Computed values

compound & space group & system & theory & remark & result & measured \\
\hline
tetragonal Hf$_{3}$Ge$_{2}$ (hafnium germanide) & P4/mbm, no. 127 & at 7.5 GPa & HSE03 & - & theoretical bandgap energy 0.00 eV & Hf3Ge2 (P4/mbm) at ambient pressure: band gap = 0 eV (metallic, no gap) \\
tetragonal NaCa$_{2}$GaO$_{4}$ (sodium calcium gallium oxide) & I-42m, no. 121 & - & r²SCAN & - & formation energy from the elements -2.55 eV atom⁻¹ & - \\
tetragonal TaNbO (tantalum niobium oxide) & P4mm, no. 99 & - & N12-SX & - & theoretical bandgap energy 0.00 eV & - \\
gupeiite (Fe$_{3}$Si) & - & -4.5% uniaxial strain along [111] & SevenNet-0 (machine-learned potential) & - & atomic volume 10.8 Å^3/atom & unstrained Fe3Si (Fm-3m): volume = 11.34 Å³/atom (diffraction) \\
Ag2Al & Pmmn & -1.5% biaxial strain in the (001) plane & HSEsol & - & theoretical bandgap energy 0.00 eV & - \\
CuAl2-type AgIn$_{2}$ & - & - & GGA-PBEsol & - & formation energy from the elements -0.06 eV atom⁻¹ & - \\
orthorhombic Co-Rh-Ni compound Co$_{6}$RhNi & Pmm2, no. 25 & - & GGA-PBEsol & - & magnetic moment 1.37 μB per atom & - \\
monoclinic C$_{4}$H$_{3}$N$_{3}$ & Pc, no. 7 & +4.5% uniaxial strain along [001] & DFT-LDA & - & atomic volume 9.8 Å^3/atom & unstrained C4H3N3 (Pc): volume = 10.74 Å³/atom (158 K, diffraction) \\
NbPt2SSe5 & P3m1 & at 2 GPa & GFN1-xTB (tight binding) & - & electronic density of states near the Fermi level (within about 0.2 eV) 0.998 states/eV per atom & - \\
tetragonal Cs$_{2}$NaLaBr$_{2}$Cl$_{4}$ & P4/mmm, no. 123 & P4/mmm order with 33% unlike pairs & GGA-PBEsol & - & E − E(I4/mmm ordering) 41.92 meV per atom & - \\
orthorhombic Cr$_{5}$Si (chromium silicide) & Cmmm, no. 65 & - & r²SCAN & - & formation energy from the elements 0.04 eV atom⁻¹ & - \\
Ca4P2BrCl & I-4 & - & MACE-MPA-0 (machine-learned potential) & without LO-TO splitting & top zone-centre optical mode 283 cm-1 & - \\
CoFe5 & Amm2 & +2.4% uniaxial strain along [100] & MEAM (force field) & - & strain energy E$_{s}$ 4.802 meV per atom; uniaxial normal stress (compression negative) 5.456 GPa & - \\
Hf2WV2Se10 & P-3m1 & - & rVV10 & - & atomic volume 23.0 Å^3/atom & - \\
rhombohedral Fe$_{6}$B$_{3}$N$_{2}$ & R-3m, no. 166 & at 6 GPa & GGA-PBEsol & - & magnetic moment 0.37 μB per atom & - \\
rhombohedral Ti-Ir compound Ti$_{4}$Ir$_{3}$ & R-3, no. 148 & - & optPBE-vdW & - & theoretical bandgap energy 0.00 eV & - \\
Ba2ZnS3 & Pnma & +1.6% biaxial strain in the (001) plane, other dimensions held & r²SCAN & - & m$_{h}$* (harmonic average over directions) 0.819 m0; strain energy E$_{s}$ 4.274 meV per atom; average of the two in-plane principal stresses (tension taken as positive) 1.557 GPa & - \\
trigonal Mg$_{3}$N$_{2}$ (magnesium nitride) & P-3m1, no. 164 & - & HSE & - & photon energy at which the absorption coefficient reaches 10 μm⁻¹ 3.943 eV; spectral reflectance at 589 nm 14.54 %; RI at 589 nm 2.233; k at 589 nm 0.000; RI at 193 nm 2.277; k at 193 nm 1.094 & Mg3N2 (Ia-3): refractive index = 2.3 (film, at 886 nm, spectroscopic ellipsometry) \\
rhombohedral MgZnSSe & R3m, no. 160 & - & r²SCAN & - & electron effective mass m* 0.21 m0 & - \\
rhombohedral SrBiFeSnO$_{6}$ & R3, no. 146 & - & LDA+U & not the ground state & magnetic moment 0.50 μB per atom & - \\
Ti6Sc2N & P-3m1 & - & TM & doubtful: it includes the strain energy of another functional's geometry & formation energy from the elements -0.39 eV atom⁻¹ & - \\
monoclinic SnGe$_{4}$C & Cm, no. 8 & -1.5% uniaxial strain along [001] & r²SCAN & - & longest center-to-vertex distance in the C coordination polyhedron 2.206 Å; mean ε$_{trans}$ 0.449 % & - \\
rhombohedral BeMg$_{3}$S$_{2}$Te$_{2}$ & R3m, no. 160 & - & MACE-MPA-0 (machine-learned potential) & - & lowest q = 0 optical phonon frequency ν$_{opt}$ (minus sign if imaginary) 29.76 cm-1 & - \\
rhombohedral Zr$_{2}$Ti$_{2}$Ru$_{3}$N$_{7}$ (zirconium titanium ruthenium nitride) & R3m, no. 160 & -1.5% biaxial strain in the (0001) plane & r²SCAN & - & (0001) out-of-plane strain 1.785 % & - \\